Computed values

Q: What does DFT (r2SCAN) give for an isolated sheet of GaInS$_2$ (on the lattice of InGaSe2)?
A: The lowest optical-branch frequency at the BZ center (negative for an imaginary mode) is 58.05 cm⁻¹.

Q: What does PBE+D2 give for an isolated sheet of SSb$_2$Te$_2$ (+0.75% biaxial strain in its plane) (remark: doubtful)?
A: The ionization potential is 5.8 eV.

Q: What does DFT (PBEsol) give for gamma-magnesium orthosilicate (-1.6% uniaxial strain along [110])?
A: The lowest optical-branch frequency at the BZ center (negative for an imaginary mode) is 199.3 cm⁻¹, the direction-averaged optical dielectric constant is 3.054 and the n$_∞$ (orientational average) is 1.748.
In experiments on unstrained Mg2SiO4 (forsterite), the refractive index is 1.67 (at 589 nm, single value for birefringent crystal).

Task: estimate the DFT (r2SCAN) result for wurtzite aluminum nitride in P6$_3$mc, hexagonal.
Answer: m$_e$* 0.31 m₀

Q: What does DFT (PBE) give for hafnium germanate in Pmmn, orthorhombic (remark: without LO-TO splitting)?
A: The highest phonon wavenumber at q = 0 (without LO–TO splitting) is 681 cm⁻¹.

Task: estimate the DFT (PBEsol) result for HfTa2Nb2C5 in P-1 (C2/m order).
Answer: theoretical density 11.67 g/cm³ and nearest-neighbor distance averaged over all atoms 2.223 angstrom

Task: estimate the DFT (PBEsol) result for CaSnO3 in R-3.
Answer: total (electronic + ionic) dielectric constant 11
Experiment gives CaSnO3 (Pnma) a static permittivity of 14 (ceramic).

Task: estimate the MACE-MPA-0 (machine-learned potential) result for AlGa$_2$LaO$_6$ in R3, rhombohedral.
Answer: heat of formation -2.6 eV atom⁻¹

Task: estimate the DFT (PBE) result for MgO$_4$Zn$_3$ in Pmn2$_1$, orthorhombic.
Answer: computed energy band gap 1.2 eV
Experiment gives MgO4Zn3 (alloy, P63mc) a band gap of 3.83 eV (film, optical absorption).

Task: estimate the DFT (LDA) result for boron nitride in P6$_3$/mmc, hexagonal.
Answer: computed smallest valence-to-conduction band gap at the same k-point 3.485 eV
Measurements on BN (hexagonal layered, P63/mmc) find a smallest direct gap of 6.36 eV (film, 300 K, photocurrent excitation spectroscopy).

Task: estimate the DFT (r2SCAN) result for InLuPd in P-62m, hexagonal (-1% biaxial strain in the (0001) plane).
Answer: strain perpendicular to the (0001) plane 1.232 %

Q: What does DFT (LDA) give for AlGaN$_2$ in R3m, rhombohedral (+1% biaxial strain in the (0001) plane)?
A: The m$_e$* is 0.23 m₀.

Q: What does DFT (LDA) give for MgZn in Pm-3m, cubic?
A: The cell volume per atom is 16 A^3/atom.

Q: What does DFT (PBEsol) give for Ge$_2$N$_8$Si$_3$Sn in Pm, monoclinic (-1.2% biaxial strain in the (001) plane)?
A: The cell volume per atom is 12 A^3/atom.

Q: What does DFT (PBEsol) give for TiSi in Cmmm (-1% uniaxial strain along [001])?
A: The first-shell Ti bond distance (max.) is 2.783 angstrom and the mean transverse normal strain is 0.360 %.

Task: estimate the DFT (PBEsol) result for Ge$_7$Sn in Cm, monoclinic.
Answer: cell volume per atom 24 A^3/atom

Q: What does DFT (r2SCAN) give for ScInSn in F-43m?
A: The lowest optical-branch frequency at the BZ center (negative for an imaginary mode) is 95.59 cm⁻¹.

Task: estimate the DFT (PBE) result for AlGaP$_2$ in R3m, rhombohedral (R3m order with 12% unlike pairs).
Answer: theoretical density 3.158 g/cm³, nearest-neighbor distance averaged over all atoms 2.383 angstrom, a 3.893 angstrom and cell parameter along the c axis 76.26 angstrom

Q: What does GW (G0W0@PBE) give for CdZnSe2 in R3m?
A: The computed smallest valence-to-conduction band gap at the same k-point is 1.546 eV.
Experimentally, CdZnSe2 (alloy, F-43m) has a band gap of 2.1 eV (experimental value quoted from Adachi's 2009 compilation).

Q: What does DFT (PBE) give for Al$_8$Ta$_2$TiW in Imm2, orthorhombic (remark: doubtful: it includes the strain energy of another functional's geometry)?
A: The heat of formation is -0.2 eV atom⁻¹.

Q: What does PET-OMAD-S (machine-learned potential) give for MoP in P-6m2 (-0.8% uniaxial strain along [0001])?
A: The cell volume per atom is 14 A^3/atom.
Experiment gives unstrained MoP (P-6m2) a volume of 14.35 Å³/atom (diffraction).

Task: estimate the DFT (PBEsol) result for magnesium germanium nitride in R3m, rhombohedral (-0.8% biaxial strain in the (0001) plane).
Answer: a 3.174 angstrom, cell parameter along the c axis 16.25 angstrom, theoretical density 4.391 g/cm³, nearest-neighbor distance averaged over all atoms 1.870 angstrom, shortest bond length from Mg to its first coordination sphere 1.983 angstrom and first-shell Mg bond distance (max.) 2.141 angstrom
When unstrained MgGeN2 (Pna21) is measured, the density is 4.41 g/cm³ (X-ray density, X-ray powder diffraction).

Q: What does DFT (PBE) give for BKLi$_2$N$_2$ in I4/mmm, tetragonal?
A: The computed smallest valence-to-conduction band gap at the same k-point is 3.717 eV.

Q: What does DFT (r2SCAN) give for RhGe in Pnma (+0.8% uniaxial strain along [100])?
A: The D(E) averaged from about 0.2 eV below to about 0.2 eV above E$_F$ is 0.440 states/eV per atom, the elastic strain energy is 0.629 meV/atom and the longitudinal stress in uniaxial tension (+) or compression (−) is 1.624 GPa.